First-principles data

Measurements on Ag2SnSe3 (phase not stated) find a band gap of 0.81 eV (293 K, photoelectric gap, photoconductivity).
Q: What does WC give for Ag2SnSe3 (Cmc21, no. 36) (remark: doubtful: the gap is so narrow that the bands may be crossed or inverted)?
A: The calculated band gap is 0.02 eV.

Task: estimate the GGA-PBEsol result for Mg3ZnAl2P2N8 (P1).
Answer: calculated band gap 3.08 eV

Q: What does LDA give for Pb2H4O2SSe (Pc, no. 7)?
A: The calculated band gap is 0.80 eV.

Q: What does r2SCAN+rVV10 give for Ru2CoAgAl6 (Amm2, no. 38)?
A: The calculated band gap is 0.00 eV.

Experimentally, Cu2ZnGeS4 (I-42m) has a band gap of 2.25 eV (stannite, 300 K, direct).
Task: estimate the HSE03 result for stannite Cu2ZnGeS4.
Answer: calculated band gap 1.55 eV

In experiments on unstrained HfSe3 (ZrSe3 type, P21/m), the optical gap is 1.02 eV (diffuse reflectance spectroscopy).
Task: estimate the v2-sregTM result for HfSe3 (Cmcm, no. 63) (biaxial ε∥ = -0.5%, (010) plane).
Answer: calculated band gap 0.41 eV

Task: estimate the HSE06 result for In3AlGa2P3Sb3 (P31m, no. 157) (ordered, space group P31m, 33% unlike pairs).
Answer: calculated band gap 0.63 eV

Task: estimate the GGA-PBEsol result for Ag2CdSnSTe3 (Cm, no. 8) (ordered, space group Cm, 50% unlike pairs).
Answer: calculated band gap 0.00 eV

Task: estimate the LDA result for ZrNiRh2 (Pmmm, no. 47).
Answer: calculated band gap 0.00 eV

Task: estimate the HSE06 result for LuInCu2Te4 (P2/m, no. 10).
Answer: calculated band gap 0.62 eV

Task: estimate the HSE06 result for TiNbN2 (P4/mmm, no. 123) (biaxial ε∥ = +0.8%, (001) plane).
Answer: calculated band gap 0.00 eV

Task: estimate the r²SCAN result for NbMn2Ga (Fm-3m, no. 225).
Answer: calculated band gap 0.00 eV

As measured, TlCl (Pm-3m) has a band gap of 3.2 eV (single crystal, luminescence excitation spectra).
Task: estimate the DD-r2SCANH result for rocksalt TlCl (Fm-3m, no. 225).
Answer: calculated band gap 3.63 eV

In the lab, unstrained MoP2 (orthorhombic Cmc21) shows a band gap of 0 eV (metallic, no gap).
Task: estimate the AM05 result for MoP2 (Cmc21) (+1.6% biaxial strain in the (001) plane, other dimensions held).
Answer: calculated band gap 0.00 eV

Task: estimate the GGA-PBEsol result for Ni3Cu2Zn3 (Immm, no. 71) (biaxial ε∥ = +1.5%, (001) plane).
Answer: calculated band gap 0.00 eV

Task: estimate the rev-vdW-DF2 result for GeAs2Te4 (R-3m, no. 166) (biaxial ε∥ = -1%, (0001) plane).
Answer: calculated band gap 0.20 eV

Q: What does r²SCAN give for Ru2CoNiSi4 (Cmmm) (+1.5% biaxial strain in the (010) plane, other dimensions held)?
A: The calculated band gap is 0.00 eV.

Task: estimate the HSE06+D3(BJ) result for GaSbSe2Te (P3m1, no. 156).
Answer: calculated band gap 0.00 eV

Task: estimate the HSE06 result for YSc2GaC (P4/mmm).
Answer: calculated band gap 0.00 eV

Task: estimate the LDA result for Mn2Ir (C2/m, no. 12) (at a pressure of 9 GPa).
Answer: calculated band gap 0.00 eV

Q: What does HSE06+D3(BJ) give for Pb4H6Cl10Si4 (P-1, no. 2)?
A: The calculated band gap is 2.95 eV.

Q: What does HSE06 give for Pb2Te3 (P1, no. 1)?
A: The calculated band gap is 1.05 eV.

Task: estimate the r2SCAN+rVV10 result for Sr6IrO (P-31m, no. 162).
Answer: calculated band gap 0.00 eV

Task: estimate the LDA result for ZrNBr (R-3m).
Answer: calculated band gap 1.40 eV